crystal & symmetry & system & method & remark & result & observed \\
\hline
Sc2TaS6 & R-3 & (11-23) surface & r2SCAN+D4 & - & surface formation energy 0.35 J/m^2 & - \\
GaBe2PN4 & Pmn21 & - & r²SCAN & - & ρ_calc 4.22 g/cc; decomposition energy (negative if stable) -15 meV per atom; cohesion energy 5.16 eV per atom & - \\
GaCu2 & R3m & - & r²SCAN & - & formation enthalpy -0.10 eV per atom & - \\
LiNbO3-type MgTiO3 & R3c & (11-26) surface & PBEsol & may be polar & surface formation energy 1.58 J/m^2 & - \\
CsLiPt8Cd2In13 & P4/nmm & - & r2SCAN+rVV10 & - & ρ_calc 10.37 g/cc; decomposition energy (negative if stable) 14 meV per atom; cohesion energy 4.07 eV per atom; D(EF) 0.35 per eV per atom & - \\
FeB-type NiY & - & - & r²SCAN & - & average volume per atom 20.1 Å3/atom & volume 20.34 Å³/atom (diffraction) \\
PbCd5O10B2 & Pnma & - & HSE06 & - & calculated band gap including spin-orbit coupling 2.13 eV & - \\
Sc9K2Te10 & P-3m1 & scheme: MBD-FI, parts: layers & HSE06 without dispersion (on r2SCAN+rVV10's structures) & - & HSE06 exfoliation energy without dispersion correction 30.4 meV Å⁻² & - \\